Computed values

DFT-r2SCAN run on alpha-TiAu, shear strain of +1.12% between the [110] and [001] directions finished: density of states within about 0.2 eV of the Fermi energy = 0.501 states/eV per atom, mean Fermi velocity ⟨v_F⟩ = 4.404 10⁵ m/s, energy difference ΔE with respect to the unstrained lattice = 0.585 meV atom⁻¹, τ_shear = 1.017 GPa
optB88-vdW run on LaPt4Pd (P-6m2) finished: mean atomic volume = 19.1 Å³ per atom
DFT-r2SCAN run on ordered HfSi0.5Ge0.5 (Amm2) finished: mean atomic volume = 17.4 Å³ per atom
DFT-r2SCAN run on LaSc2Ni (P4/mmm) finished: density of states within about 0.2 eV of the Fermi energy = 1.067 states/eV per atom, mean Fermi velocity ⟨v_F⟩ = 3.332 10⁵ m/s, ħω_p (directional average) = 4.541 eV, intraband plasma frequency ω_p (E ∥ ab) = 5.146 eV, ω_p ∥ c = 2.984 eV, orientation-averaged ρλ product = 10.11 10⁻¹⁶ Ω m²
HSE12s run on YScAl2N4 (C2/m), -1.2% isotropic strain within the (010) plane finished: calculated band-gap energy = 1.96 eV
PET-OMat-S (machine-learned potential) run on Cu2CdGeSe3S (P1) finished: mean atomic volume = 23.0 Å³ per atom
DFT-PBEsol run on V4NiGa (Cmmm), lattice parameters set to V4AuGa values finished: calculated band-gap energy = 0.00 eV
rSCAN run on ordered Nb2Si0.5Ge0.5C (P-6m2) (remark: doubtful: it includes the strain energy of another functional's geometry) finished: heat of formation = -0.66 eV per atom
DFT-PBEsol run on ordered CuIn0.5Al0.5Se2 (I-42m) finished: mean atomic volume = 22.6 Å³ per atom
DFT-PBEsol run on NiCuAl (Cmcm) finished: lowest Γ-point phonon frequency excluding acoustic modes (imaginary reported as negative) = 92.53 cm^-1
BEEF-vdW run on LiTiPdIn (F-43m) finished: directional harmonic mean hole mass ⟨1/m_h*⟩⁻¹ = 1.067 m0, G_H = 48.62 GPa, Young's modulus (Voigt–Reuss–Hill average) = 125.3 GPa, c11 = 131.2 GPa, c12 = 82.79 GPa
MS-PBEl run on Mo2IrAl9 (P312) finished: mean atomic volume = 15.1 Å³ per atom
DFT-PBEsol run on Mg2HgZnTe4 (P3m1) (remark: without LO-TO splitting) finished: highest Γ-point phonon frequency = 276 cm^-1
MACE-MPA-0 (machine-learned potential) run on BaAuGe3 (I4mm) finished: mean atomic volume = 23.7 Å³ per atom
DFT (LDA) run on YTiCu (P4/nmm), lattice parameters set to YScCu values finished: density of states within about 0.2 eV of the Fermi energy = 1.176 states/eV per atom, largest local magnetic moment (spin contribution) = 0.000 μB
MACE-MPA-0 (machine-learned potential) run on Mg2BeTe3 (Cc) finished: lowest Γ-point phonon frequency excluding acoustic modes (imaginary reported as negative) = 48.78 cm^-1
DFT-r2SCAN run on CaFe2Si2 (I4/mmm), -1% uniaxial strain along [100] finished: lowest Γ-point phonon frequency excluding acoustic modes (imaginary reported as negative) = 166.9 cm^-1
DFT-r2SCAN run on MgScAgNi (F-43m) finished: calculated band-gap energy = 0.00 eV
DFT-r2SCAN run on TaNb4W (C2/m) finished: crystal density = 11.58 g/cc, ⟨d_NN⟩ = 2.809 Å, a-axis length = 10.40 Å, cell length b = 3.259 Å, c = 6.570 Å, ∠(a, c) of the conventional cell = 108.5 degrees
BEEF-vdW run on Pd5Ge (C2/m) finished: mean atomic volume = 15.7 Å³ per atom
rev-vdW-DF2 run on ordered Ge0.5Si0.5C (P-6m2) finished: calculated minimum direct band gap = 1.608 eV
DFT-PBEsol run on Cr5W (C2/m) finished: Debye temperature Θ_D from the average sound velocity = 514.6 K
DFT-HSE06 run on LaAgTe (P4/nmm), [100] axis strained uniaxially by +1.5% finished: mean atomic volume = 29.9 Å³ per atom
PET-OMat-S (machine-learned potential) run on ordered NaSe0.25S0.75 (P3m1) finished: aggregate shear-wave velocity V_S = 2.345 km s⁻¹, Debye temperature Θ_D from the average sound velocity = 271.5 K
DFT-PBEsol run on CuAu-ordered CuInS2 (P-4m2), +0.5% isotropic strain within the (001) plane (remark: without LO-TO splitting) finished: highest Γ-point phonon frequency = 302 cm^-1 [measured: unstrained CuInS2 (I-42d): highest zone-centre phonon = 328 cm⁻¹ (infrared spectroscopy)]
MS-B86bl run on CsCl-type LiPd finished: mean atomic volume = 13.1 Å³ per atom [measured: volume = 13.19 Å³/atom (diffraction)]
rev-vdW-DF2 run on BN (P-6m2), [1-100] axis strained uniaxially by -1.5% (remark: without LO-TO splitting) finished: highest Γ-point phonon frequency = 1387 cm^-1 [measured: unstrained BN (hexagonal layered (h-BN), P63/mmc): highest zone-centre phonon = 1365 cm⁻¹ (powder, Raman spectroscopy)]
EAM (force field) run on AgAu2 (C2/m) finished: lowest Γ-point phonon frequency excluding acoustic modes (imaginary reported as negative) = 67.12 cm^-1
DFT-r2SCAN run on ScCuOTe (P4/nmm) finished: conduction-band effective mass = 1.45 m0
DFT-r2SCAN run on Na2HgCl4 (Cmmm) (remark: doubtful) finished: directional harmonic mean hole mass ⟨1/m_h*⟩⁻¹ = 2.106 m0
DFT-PBEsol run on LaZnGe (P4/nmm) (remark: without LO-TO splitting) finished: highest Γ-point phonon frequency = 176 cm^-1
DFT-PBEsol run on BiTaS4 (I41/a) (remark: without LO-TO splitting) finished: highest Γ-point phonon frequency = 424 cm^-1